Computed values

| Formula | Space group | Case | Functional | Volume [Å³ per atom] | lab value |
|---|---|---|---|---|---|
| BiSbSeTe2 | Cm, monoclinic | - | PBEsol+D3(BJ) | 29 | - |
| TiIrO4 | P2_1/c, monoclinic | - | PBE | 11 | - |
| IrCo2 | P3m1, trigonal | - | SevenNet-0 (machine-learned potential) | 12 | - |
| alpha-cristobalite GeO2 | P41212 | +1% uniaxial strain along [110] | PBEsol | 15 | unstrained GeO2 (P42/mnm): volume 9.23 Å³/atom (diffraction) |
| Si5C3 | Pm, monoclinic | +2% uniaxial strain along [100] | r2SCAN | 13 | - |
| In5GaN5Sb | P3m1, trigonal | - | PET-MAD-S 1.6 (machine-learned potential) | 18 | - |
| H2CdO2 | P-3m1, trigonal | +1% biaxial strain in the (0001) plane | PBE+D3(BJ) | 10 | unstrained H2CdO2 (Cm): volume 9.85 Å³/atom (diffraction) |
| Sr2OsH6 | Fm-3m, cubic | - | PET-OMAD-S (machine-learned potential) | 12 | - |
| Hf3Fe6Sn2C | P-3m1, trigonal | - | LAK | 14 | - |
| TiTaSi4 | Amm2, orthorhombic | - | LDA | 14 | - |
| Ga2CS | R-3m, rhombohedral | - | PET-MAD-S 1.6 (machine-learned potential) | 13 | - |
| CuInGeSe4 | I-4, tetragonal | +2% biaxial strain in the (001) plane | SevenNet-0+D3(BJ) (machine-learned potential) | 25 | - |
| CuSnO2 | P4mm, tetragonal | - | rVV10 | 16 | - |
| Ba2ZrSnSe6 | P4/mmm, tetragonal | - | PBEsol | 29 | - |
| MnFePtNi | P4mm, tetragonal | +3% biaxial strain in the (100) plane | MACE-MPA-0 (machine-learned potential) | 14 | - |
| PtPdSi2 | Pmn2_1, orthorhombic | -1% uniaxial strain along [100] | PBEsol | 15 | - |
| AgLiO | Cmme | - | SevenNet-0 (machine-learned potential) | 15 | - |
| Ga3P2As | I-4m2, tetragonal | - | GFN1-xTB (tight binding) | 23 | - |
| ordered K0.5Li0.5Te | P6_3/mmc, hexagonal | - | PBE+D4 | 34 | - |
| ordered AlSe0.75S0.25 | P3m1, trigonal | +0.8% biaxial strain in the (0001) plane | MACE-MPA-0+D3(BJ) (machine-learned potential) | 24 | - |
| Tl2SnTe3 | C2/m, monoclinic | -2.4% biaxial strain in the (001) plane | rev-vdW-DF2 | 34 | - |
| Sn2Si3CGe4 | R3m | -1.5% biaxial strain in the (0001) plane | PBEsol | 21 | - |
| CsGeI2Br | Pmm2, orthorhombic | - | PBE | 41 | - |
| Sc2InGaSe6 | R3, rhombohedral | +1% biaxial strain in the (0001) plane | SevenNet-0 (machine-learned potential) | 25 | - |